Simulation summary

YGa (Cmcm) | GGA-PBE | volume: 24.1 Å^3/atom [experimental value: volume = 23.79 Å³/atom (diffraction)]